Ba5Nd8Mn4O21 (I4/m): calculated and measured properties

Volume: calculated: r2SCAN+U 15.83 Å³/atom | expt.: 15.57 Å³/atom (diffraction)